Computed values

MoSeTe, nanosheet, uniaxial ΔL/L_0 = +1.5% along the in-plane direction orthogonal to a shortest lattice vector / PBEsol (remark: doubtful) / direction-averaged hole mass m_h (harmonic mean): 0.796 m_0
TiSiO4 (P2) / AM05 (remark: doubtful) / direction-averaged hole mass m_h (harmonic mean): 2.165 m_0
ordered Mg0.5Zn0.5O (Cmmm), +0.8% isotropic strain within the (001) plane / rigid-ion Morse (force field) / lowest zone-centre optic mode frequency (negative when imaginary): 64.19 cm-1
NbBi (I41md) / PW91 (remark: without LO-TO splitting) / highest optical phonon frequency at Γ: 199 cm-1
MoZrSe4, nanosheet / PW91 / theoretical VBM–CBM gap: 0.0 eV
SnCdSeTe (P4/nmm) / r2SCAN (remark: doubtful) / density of electronic states g(E) within roughly 0.2 eV on either side of the Fermi level: 0.128 states/eV per atom
CoNiB2 (P21/m), -1.6% axial strain in the [001] direction / PBE / theoretical VBM–CBM gap: 0.0 eV
LiCa3MgB3N6 (R-3m), +3.6% biaxial strain in the (0001) plane / BLYP / E_strained − E_unstrained: 18.48 meV/atom / mean biaxial stress (tension positive): 6.097 GPa
BaPbTi2O6 (P4/mmm) / PBE / theoretical VBM–CBM gap: 1.9 eV
AlNO4 (P3121) / PBEsol / cell volume per atom: 10 A^3/atom
ABW-type CsAlSiO4, under +1.2% shear between [010] and [001] / PBEsol / theoretical min. direct gap: 4.635 eV
ordered HgSe0.25Te0.75 (I-42m) / r2SCAN / E_f: -0.2 eV/atom
BaAl2HfO6 (R32) / r2SCAN / direction-averaged hole mass m_h (harmonic mean): 1.080 m_0
Pb2TiSnO6 (Pmm2) / PBEsol / lattice parameter a: 3.998 Å / b lattice parameter: 7.935 Å / unit cell dimension c: 4.145 Å / ρ_calc: 8.548 g/cm³ / ⟨d_NN⟩: 2.048 Å
Sc2CoMoO6 (C2/m) / PBE (remark: doubtful) / magnetization M: 0.1 μ_B/atom
rhombohedral Sb2Te3 (R-3m) / r2SCAN+D3(BJ) / cell volume per atom: 33 A^3/atom [observed: volume 31.24 Å³/atom (diffraction)]
Te (Pm-3m), -3% axial strain along [110] at fixed cross-section / r2SCAN (remark: doubtful) / E_strained − E_unstrained: 7.630 meV/atom
In4GaBSb6 (Cm) / PET-OMAD-S (machine-learned potential) / B_0: 48 GPa
ordered W0.5Mo0.5VO4 (Cmmm) / PET-OMat-S (machine-learned potential) (remark: doubtful: it relaxed to a cell whose proportions differ from the given one's by over 8%) / cell volume per atom: 11 A^3/atom
Al3PAsSb (Cm) / PBEsol / lowest zone-centre optic mode frequency (negative when imaginary): 73.52 cm-1
V3MoO6 (R3), +2.4% isotropic strain within the (0001) plane / r2SCAN / theoretical VBM–CBM gap: 0.0 eV
Y4CdAs4S (R3m), +1% axial strain in the [0001] direction / PBE / conduction-band effective mass: 0.35 m_0
LaYO3 (P-3m1), +1% (10-10) biaxial strain, out-of-plane dimension fixed / HSE06@PBE / theoretical VBM–CBM gap: 5.8 eV
Ir3NiGeSi3 (Pm) / PBEsol / E_f: -0.6 eV/atom